PET-OMAD-S (machine-learned potential) gives IrRhAl<sub>6</sub> (P-6m2) a ΔE<sub>f</sub> of -0.50 eV atom⁻¹. PET-OMat-S (machine-learned potential) gives La<sub>2</sub>Ag<sub>17</sub> (R-3m) a lowest zone-center optical phonon frequency (negative if imaginary) of 32.02 cm-1. PBEsol predicts that TiNb<sub>3</sub>Al<sub>2</sub>C<sub>2</sub> (P3m1) (-1.2% (0001) biaxial strain) has a calculated band gap E<sub>g</sub> of 0.00 eV. PBE gives Si<sub>6</sub>GeC<sub>5</sub> (P31m) (-1.5% strain applied along the [11-20] axis) a harmonic average of the effective mass of holes over crystal directions of 0.541 m_0, an E(ε) − E(0) of 3.367 meV atom⁻¹ and a σ (uniaxial, tension positive) of -5.784 GPa. PBE predicts that Pb<sub>3</sub>HfTi<sub>2</sub>O<sub>9</sub> (P4/mmm) has a ΔE<sub>f</sub> of -2.35 eV atom⁻¹. PBE predicts that PbSrZr<sub>2</sub>O<sub>6</sub> (P4mm) has a ΔE<sub>f</sub> of -2.85 eV atom⁻¹. PBE predicts that MnNiP (P-62m) (-1.2% (0001) biaxial strain) has a DOS within ~0.2 eV of E<sub>F</sub> of 0.535 states/eV per atom, a spin polarization ratio near the Fermi energy of -61.35 % and a largest local spin magnetic moment μ<sub>spin</sub> of 2.291 μB. PET-OMat-S (machine-learned potential) predicts that HfTi<sub>2</sub>CN<sub>2</sub> (P-3m1) has a volume per atom of 10.6 Å³/atom. PET-MAD-S 1.6 (machine-learned potential) predicts that ordered Hf<sub>0.75</sub>Zr<sub>0.25</sub>O<sub>2</sub> (P-4m2) (+0.8% (100) biaxial strain) has an E(ε) − E(0) of 1.467 meV atom⁻¹ and an avg. in-plane stress (+ = tension) of 2.483 GPa. PBEsol predicts that Na<sub>4</sub>RuIrO<sub>6</sub> (C2) (+1.5% strain applied along the [100] axis) has a distance from Ir to its farthest first-shell neighbor of 2.057 Å and an average strain perpendicular to the loading direction of -0.430 %. GFN1-xTB (tight binding) predicts that 3R-WS2 (R3m) (at 1 GPa) (remark: without LO-TO splitting) has a highest-frequency Γ mode without LO–TO splitting of 448 cm-1. In experiments on WS2 (P63/mmc), the highest zone-centre phonon is 438 cm⁻¹ (at 300 K, by infrared reflectance, on a pressed pellet). mBJ predicts that WZ InP ([11-20]–[1-100] shear strain: +4.5%) has a calculated band gap E<sub>g</sub> of 1.32 eV. Measurements on InP (P63mc) find a band gap of 1.42 eV (nanostructure, 300 K, photoluminescence). PBEsol predicts that Te (Pm-3m) (+4.5% shear strain between [110] and [001]) (remark: doubtful) has an E(ε) − E(0) of 0.585 meV atom⁻¹. LDA (VWN) gives ordered In<sub>0.5</sub>Al<sub>0.5</sub>Sb (Cm) a DOS within ~0.2 eV of E<sub>F</sub> of 0.444 states/eV per atom. PBEsol predicts that NiZnSn<sub>2</sub> (P-3m1) (-1% (11-20) biaxial strain) has a volume per atom of 18.5 Å³/atom. CHGNet 0.3.0 (machine-learned potential) gives NbMoGe<sub>2</sub>Si<sub>2</sub> (F222) (-2.25% strain applied along the [100] axis) a volume per atom of 15.1 Å³/atom. PBE predicts that GaAlO<sub>3</sub> (C2/m) (lattice fixed to that of InAlO<sub>3</sub>) (remark: doubtful) has a harmonic average of the effective mass of holes over crystal directions of 2.352 m_0. LDA gives β-tridymite SiO<sub>2</sub> (ε = -3% along [1-100], all other strain components zero) an E(ε) − E(0) of 10.88 meV atom⁻¹ and a σ (uniaxial, tension positive) of -6.943 GPa. TPSS gives monoclinic In<sub>2</sub>Ge<sub>2</sub>O<sub>7</sub> (-1% strain applied along the [010] axis) a m<sub>e</sub>* of 0.24 m_0. GFN1-xTB (tight binding) predicts that CuPt-ordered InP<sub>0.5</sub>As<sub>0.5</sub> (+0.5% strain applied along the [0001] axis) has a lowest zone-center optical phonon frequency (negative if imaginary) of 29.49 cm-1. LDA predicts that LiGe<sub>3</sub>P<sub>3</sub> (Pmc2<sub>1</sub>) has a m<sub>e</sub>* of 0.38 m_0. r²SCAN predicts that Ge7Sn (Pmn21) has a VRH shear modulus G of 45.37 GPa, a Young's modulus (Voigt–Reuss–Hill average) of 110.1 GPa, a Poisson's ratio (Voigt–Reuss–Hill average) of 0.214, a hardness (Vickers, empirical estimate) of 6.850 GPa, a longitudinal sound speed in the polycrystalline material of 4.826 km s⁻¹ and a S-wave velocity of the polycrystalline material of 2.912 km s⁻¹. PBE gives HfSi3O8 (P2) (-1.5% biaxial strain in the (001) plane) a distance from O to its farthest first-shell neighbor of 2.027 Å and a strain along the (001) plane normal of 0.973 %. PBE gives ordered Cd<sub>0.25</sub>Zn<sub>0.75</sub>O (Cm) a volume per atom of 13.5 Å³/atom.